First-principles data

r2SCAN meta-GGA predicts that CeNiSi (P63/mmc) has a volume of 19 Å3/atom.
PET-OMAD-S (machine-learned potential) gives TiIrSi (Pnma) (+0.5% uniaxial strain along [001]) a volume of 14 Å3/atom.
PET-OMAD-S (machine-learned potential) gives MgScAl6 (P4/mmm) (-0.5% biaxial strain in the (001) plane) a volume of 17 Å3/atom.
SevenNet-l3i5 (machine-learned potential) gives NaLiAuF6 (P-31c) a volume of 14 Å3/atom.
Stillinger-Weber (force field) gives Zn4SeSTe2 (Aem2) a volume of 25 Å3/atom.
BEEF-vdW predicts that BaSeP2O8 (C2/m) (-1.5% biaxial strain in the (001) plane) has a volume of 14 Å3/atom.
In the lab, Al (Fm-3m) shows a volume of 16.41 Å³/atom (diffraction). r2SCAN meta-GGA gives Al (P6/mmm) a volume of 16 Å3/atom.
r2SCAN+D3(BJ) predicts that C12Cl8N4S2 (C2/m) has a volume of 17 Å3/atom.
HSE06 hybrid DFT gives MgCd2HgS4 (I-42m) a volume of 25 Å3/atom.
DFT (PBEsol) gives PbOsF6 (R-3) a volume of 13 Å3/atom.
r2SCAN meta-GGA gives VFeAs2 (Pmc21) (parallel spins) (remark: doubtful) a volume of 15 Å3/atom.
Measurements on Bi4Se3 (R-3m) find a volume of 30.08 Å³/atom (diffraction). SevenNet-0 (machine-learned potential) gives Bi4Se3 (R-3m) (remark: doubtful: it relaxed to a cell whose proportions differ from the given one's by over 8%) a volume of 32 Å3/atom.